Calculated properties

Task: estimate the HSE06+D3 result for BKO2 (space group R-3c, no. 167).
Answer: calculated band gap 6.10 eV

Task: estimate the G0W0@PBE result for Tl3TaS4 (space group I-43m) (on the r2SCAN+rVV10 structure).
Answer: calculated band gap 3.43 eV
Experimentally, Tl3TaS4 (I-43m) has a band gap of 2.7 eV (optical absorption edge).

Q: What does r²SCAN0 give for perovskite NdO3Sc (r2SCAN-optimized structure) (remark: 4f levels left out)?
A: The calculated band gap is 7.30 eV.
Experimentally, NdO3Sc (Pnma) has an optical gap of 5.52 eV (extrapolated as a direct edge, at an unstated temperature, by spectroscopic ellipsometry, on a film).

Q: What does LDA give for Mn2Mo3O8 (space group P63mc, no. 186)?
A: The calculated band gap is 0.16 eV.

Q: What does HSE06, corrected for spin-orbit coupling give for trirutile-type NiO6Ta2?
A: The calculated band gap is 4.44 eV.

Q: What does HSE06 give for LiYF4 (space group I41/a)?
A: The calculated band gap is 10.27 eV.
Experimentally, it has a band gap of 10.0 eV (scheelite).

Task: estimate the LC-ωPBE result for CdCl2 (space group R-3m) (on the r2SCAN+rVV10 structure).
Answer: calculated band gap 10.34 eV
As measured, it has a band gap of 6.4 eV (single crystal, near-normal-incidence reflectance).

Task: estimate the DD-r²SCANH result for Al2BeO4 (space group Pnma, no. 62) (r2SCAN-optimized structure).
Answer: calculated band gap 10.47 eV
Experiment gives Al2BeO4 (Pnma) a band gap of 9.0 eV (chrysoberyl, single crystal).

Task: estimate the DD-RSH-CAM with spin-orbit coupling result for AlSb (geometry from r2SCAN plus rVV10 nonlocal correlation).
Answer: calculated band gap 1.59 eV
Experimentally, it has a band gap of 1.6 eV (sphalerite, 298 K).

Q: What does B3LYP give for rhombohedral perovskite CsGeI3 (geometry from r2SCAN plus rVV10 nonlocal correlation) (remark: it relaxed far from the starting structure)?
A: The calculated band gap is 1.56 eV.
Experimentally, CsGeI3 (R3m) has a band gap of 1.6 eV.

Task: estimate the DD-RSH-CAM with spin-orbit coupling result for rock-salt BaTe (space group Fm-3m) (on the r2SCAN+rVV10 structure).
Answer: calculated band gap 2.47 eV

Task: estimate the PBE0 result for FeKO2 (space group Pbca, no. 61).
Answer: calculated band gap 5.53 eV

Q: What does r²SCAN0 give for Ag2NbP2S8 (space group Pnma, no. 62)?
A: The calculated band gap is 3.62 eV.

Q: What does revTPSS give for AgBiP2S6 (space group P-1, no. 2) (remark: it relaxed far from the starting structure)?
A: The calculated band gap is 1.26 eV.
When AgBiP2S6 (P-1) is measured, the band gap is 1.7 eV (powder, 295 K, diffuse reflectance).

Q: What does LC-ωPBE give for zinc blende MgS (r2SCAN-optimized structure)?
A: The calculated band gap is 9.53 eV.

Q: What does DD-r²SCANH with spin-orbit coupling give for AsKSe2 (space group Cc, no. 9) (geometry from r2SCAN plus rVV10 nonlocal correlation)?
A: The calculated band gap is 2.74 eV.

Task: estimate the G0W0@r²SCAN result for cotunnite-type Cl2Sn (space group Pnma, no. 62) (geometry from r2SCAN plus rVV10 nonlocal correlation).
Answer: calculated band gap 4.79 eV
Experiment gives it a band gap of 3.9 eV.

Q: What does PBE0 give for rock-salt NaCl (space group Fm-3m) (on the r2SCAN structure)?
A: The calculated band gap is 7.28 eV.
As measured, it has a band gap of 8.5 eV.

Q: What does PBE0 give for ClOV (space group Pmmn, no. 59) (cell and atomic positions from r²SCAN+U+rVV10)?
A: The calculated band gap is 3.82 eV.
In the lab, it shows a band gap of 2.0 eV.

Task: estimate the DD-r²SCANH result for B6ClK3O10 (space group R3m, no. 160) (r2SCAN-optimized structure).
Answer: calculated band gap 9.24 eV

Task: estimate the B3LYP result for γ-Ag2WO4 (space group Fd-3m).
Answer: calculated band gap 3.67 eV
Measurements on Ag2WO4 (Fd-3m) find a band gap of 3.21 eV (powder, diffuse reflectance).

Task: estimate the B3LYP result for clinopyroxene CrGe2LiO6 (space group P21/c, no. 14).
Answer: calculated band gap 4.65 eV

Q: What does r²SCAN+D4 give for VCl3 (space group R-3)?
A: The calculated band gap is 0.85 eV.
In experiments on VCl3 (R-3), the band gap is 2.08 eV (film, 1 layer, 4.3 K, scanning tunnelling spectroscopy).

Task: estimate the DD-RSH-CAM with spin-orbit coupling result for stannite Cu2ZnGeSe4 (space group I-42m) (on the HSE06 structure).
Answer: calculated band gap 1.13 eV
Experiment gives Cu2ZnGeSe4 (I-4) a band gap of 1.38 eV (powder, diffuse reflectance).